{"formula": "tetragonal ordered Al₀.₂Sc₀.₈N", "sg": "#87", "case": "+1.5% [001] uniaxial strain, lateral dimensions fixed", "xc": "PBEsol", "E(ε) − E(0) [meV per atom]": 2.717, "uniaxial stress (+ tensile, − compressive) [GPa]": 5.578}
{"formula": "trigonal GaAl₂N₃", "sg": "#156", "case": "+1.5% equibiaxial strain in (101̄0)", "xc": "GW (G0W0 from PBE)", "calculated minimum direct band gap [eV]": 4.108, "experimental value": "GaAl2N3 (alloy, P63mc): band gap 4.87 eV (film, optical transmittance and reflectance)"}
{"formula": "tetragonal Y₂Ti₂O₅S₂", "sg": "#139", "case": "under 4 GPa pressure", "xc": "HSEsol", "calculated energy band gap [eV]": 1.75, "experimental value": "Y2Ti2O5S2 (Ruddlesden-Popper type layered perovskite, tetragonal, I4/mmm) at ambient pressure: band gap 1.9 eV (powder, UV-vis diffuse reflectance spectroscopy)"}
{"formula": "LaYV2O6", "sg": "Pmn21", "case": "+4.5% shear strain between [001] and [100]", "xc": "PBEsol", "DOS within ~0.4 eV of EF [states/eV per atom]": 0.481, "spin polarisation in the vicinity of the Fermi level [%]": 93.99, "largest atomic spin magnetic moment [Bohr magnetons]": 1.747, "E(ε) − E(0) [meV per atom]": 5.306, "shear stress τ [GPa]": 3.307}
{"formula": "BeSiCSe", "case": "sheet", "xc": "HSE06", "calculated minimum direct band gap [eV]": 2.715}
{"formula": "trigonal LiAuB₂C₂", "sg": "#164", "xc": "MACE-MPA-0 (machine-learned potential)", "remark": "doubtful: it relaxed to a cell whose proportions differ from the given one's by over 8%", "bulk modulus K [GPa]": 72}
{"formula": "MnCoPtNi", "sg": "Pmmm", "case": "-0.75% biaxial strain in the (100) plane", "xc": "PBEsol", "average electron speed at the Fermi level [10⁵ m/s]": 2.582, "largest atomic spin magnetic moment [Bohr magnetons]": 2.761, "E(ε) − E(0) [meV per atom]": 1.519, "direction-averaged in-plane stress σip (positive for tension) [GPa]": -2.734}
{"formula": "rhombohedral Ge₂C₃", "sg": "#160", "case": "-0.75% equibiaxial strain in (0001)", "xc": "rev-vdW-DF2", "volume [Å³ per atom]": 11.1}
{"formula": "tetragonal Sr₂IrVO₆", "sg": "#87", "xc": "r2SCAN", "volume [Å³ per atom]": 11.8}
{"formula": "cubic PbZrO₃", "sg": "#221", "case": "under 5 GPa pressure", "xc": "r2SCAN", "remark": "without LO-TO splitting", "highest phonon wavenumber at q = 0 (without LO–TO splitting) [1/cm]": 586}
{"formula": "monoclinic ordered Cd₀.₇₅Hg₀.₂₅Te", "sg": "#6", "case": "-1.5% axial strain in the [010] direction", "xc": "optB88-vdW", "E(ε) − E(0) [meV per atom]": 0.818, "uniaxial stress (+ tensile, − compressive) [GPa]": -0.473}
{"formula": "triclinic Mg₄Zr₂SiGeN₈", "sg": "#1", "xc": "SevenNet-l3i5 (machine-learned potential)", "GH [GPa]": 55.65, "Hill-averaged Young's modulus [GPa]": 147.3, "Poisson's ratio (Hill)": 0.324, "longitudinal sound velocity vl (polycrystalline) [km s⁻¹]": 7.408, "polycrystalline transverse sound velocity [km s⁻¹]": 3.782, "Debye temperature from elastic wave velocities [K]": 534.7}